formula; symmetry; case; theory; remark; theoretical bandgap [eV]; observed
GeBr3; R-3; at the lattice parameters of GeI3; GW (G₀W₀@r2SCAN); -; 5.8; -
zinc arsenide (Zn3As2); P-3m1; -; HSE06; -; 0.0; Zn3As2 (tetragonal): band gap = 0.93 eV (300 K)
BiPTe2S4; P1; -; B3LYP; -; 2.2; -
copper aluminum ditelluride (CuAlTe2); I-42d; +0.8% axial strain in the [100] direction; HSE06; -; 2.2; unstrained CuAlTe2 (chalcopyrite, I-42d): band gap = 2.06 eV (300 K)
In2F3; C2/m; (001) plane strained biaxially by +1.5%, remaining dimensions unchanged; HSE06; -; 2.2; -
C2H6N10S2; P-1; -; rMGGAC; -; 2.6; -
ordered Cd0.5Mg0.5Se; Pmmn; at the lattice parameters of PbMgSe2; HSE06; -; 0.9; -
C10H10Fe; P21/c; at 2 GPa; rVV10; -; 2.5; -
MgRh4Al3; I41/amd; -; PBEsol+DMFT; -; 0.0; -
TaLaN2O; P3221; -; HLE17; -; 1.3; TaLaN2O (C2/m): band gap = 1.99 eV (powder, diffuse reflectance)
rock-salt cadmium telluride; -; (111) in-plane biaxial strain of -1.5%; HSE06; -; 0.0; unstrained CdTe (phase not stated): band gap = 1.44 eV (298 K, one of two phases listed, phase not identified)
Al3Pd2Y; P6/mmm; -; HSE06; -; 0.0; -
IBr3; P-1; on the lattice of ICl3; HSE06+D3; -; 2.0; -
C6H8N2; P21/c; at 4.5 GPa; GW (G₀W₀@r2SCAN); -; 4.7; -
Bi2AgLiSe4; P2/m; -; HSE06; -; 0.9; -
PbClI; Pnma; -; rev-vdW-DF2; -; 2.6; -
VRb3SeTe3; R3m; -; DD-PBE0; -; 1.8; -
LaNiO3; Imma; -1.5% biaxial strain in the (001) plane; SOGGA; -; 0.0; unstrained LaNiO3 (phase not stated): band gap = 0 eV (metallic, no gap)
H8Fe3P2O12; P21/c; -; HSE06; -; 4.1; -
Cu4Zr6HfY; I4mm; -; HSE06; -; 0.0; -
ordered RhAl1.5In1.5; Pmc21; -; v2-sregTM; -; 0.0; -
Pt7MnSi2; I4/mmm; -3% axial strain in the [001] direction; r2SCAN; -; 0.0; -
Ti5Pt3Ni2Ge5; C2; -; LDA; -; 0.7; -
C10H6Cl2AgI4N2; P-1; at the lattice parameters of C10H6Cl2CuI4N2; HSE06+D3(BJ); doubtful: the cells may be in different spin or electronic states, so their differences needn't come from the stated change; 0.0; -
Ga3AuSc2; P3m1; -; MN15-L; -; 0.0; -
ordered ScTe0.5S0.5; R3m; (10-10) in-plane biaxial strain of +2%; LDA; -; 0.0; -
ordered Cd0.5Hg0.5S; Pna21; (001) in-plane biaxial strain of -0.75%; HSE06; -; 1.3; -
IrFeZr2; P4/mmm; UUD spin structure; LDA; -; 0.0; -
Sc2KBr6; P-31m; -; PBEsol; -; 0.0; -
Au2PtSc3; P4/mmm; at the lattice parameters of Sc3PtNi2; HSE06; -; 0.0; -
CsCl-type CsBr; Pm-3m; -; evGW@r2SCAN; -; 7.8; band gap = 7.3 eV
theta-alumina; -; shear strain of +2.25% between the [100] and [010] directions; r2SCAN; -; 5.6; unstrained Al2O3 (θ, C2/m): band gap = 7.4 eV